* MgHfF6 [Fm-3m, no. 225]: r2SCAN bulk modulus B_0 83 GPa
* Rb3P6N11 [P4bm, no. 100]: PBEsol bulk modulus B_0 144 GPa
* Cu2AlBTe4 [I-4, no. 82]: r2SCAN bulk modulus B_0 64 GPa
* CoTaNb2O5 [Amm2]: r²SCAN+U bulk modulus B_0 209 GPa
* Sc3Hf2WOs6 [P-3m1, no. 164]: r2SCAN bulk modulus B_0 228 GPa
* Be2Ga2O5 [Ima2, no. 46]: r2SCAN bulk modulus B_0 195 GPa
* Sc6C2O2N [P-3m1, no. 164]: r2SCAN bulk modulus B_0 137 GPa
* RuOs2GaAlSi3 [P-1, no. 2]: r2SCAN bulk modulus B_0 212 GPa
* KGeB3 [R-3m, no. 166]: r2SCAN bulk modulus B_0 91 GPa
* Sc4Rh7As6 [Im-3m, no. 229]: r2SCAN bulk modulus B_0 165 GPa
* Sc3ZnB5 [Cmcm]: r2SCAN bulk modulus B_0 157 GPa
* Pt4SnS6 [R-3m, no. 166]: r²SCAN+rVV10 bulk modulus B_0 50 GPa
* Ir3Si4 [Pnma, no. 62]: r2SCAN bulk modulus B_0 217 GPa
* LuPd2Cu2 [Cmmm, no. 65]: PBEsol bulk modulus B_0 146 GPa
* Mn2CrO6 [P4_2/mnm, no. 136]: r²SCAN+U bulk modulus B_0 252 GPa
* ScTi2Ge2N6 [R-3m, no. 166]: PBEsol bulk modulus B_0 103 GPa
* Sc3MgZr4Tc16 [P3m1, no. 156]: r2SCAN bulk modulus B_0 212 GPa
* Cs3SbTe4 [Pnma, no. 62]: r²SCAN+rVV10 bulk modulus B_0 12 GPa
* K5InSe4 [P2_1/c, no. 14]: r²SCAN+rVV10 bulk modulus B_0 15 GPa
* Ta5Sb3As [Cm]: r²SCAN+rVV10 bulk modulus B_0 125 GPa
* dinickel boride [Fddd, no. 70]: r2SCAN bulk modulus B_0 278 GPa [measured: Ni2B (I4/mcm): bulk modulus 236.8 GPa (powder, high-pressure X-ray diffraction)]
* ZnSbAsO4 [Pbam, no. 55]: r²SCAN+rVV10 bulk modulus B_0 62 GPa
* SrSb2Te10 [C222_1, no. 20]: r2SCAN bulk modulus B_0 15 GPa
* YNbCo2Sb2 [P-4m2, no. 115]: r2SCAN bulk modulus B_0 133 GPa
* Ti3BeB5 [Imma]: r2SCAN bulk modulus B_0 227 GPa
* Al2IrO6 [P42/mnm]: r2SCAN bulk modulus B_0 244 GPa
* BiCoSe [P2_13, no. 198]: r²SCAN+rVV10 bulk modulus B_0 106 GPa
* Lu2GaSi [Amm2]: r2SCAN bulk modulus B_0 91 GPa
* α-germanium(II) sulfide: r2SCAN bulk modulus B_0 23 GPa [measured: bulk modulus 40.7 GPa (alpha-SnS type)]
* Fe5CoB2 [Amm2, no. 38]: r2SCAN bulk modulus B_0 211 GPa
* NaLiAg6Ni2Pd2O12 [R3, no. 146]: r²SCAN+U bulk modulus B_0 138 GPa
* PtTe [P6_3/mmc, no. 194]: PBEsol bulk modulus B_0 138 GPa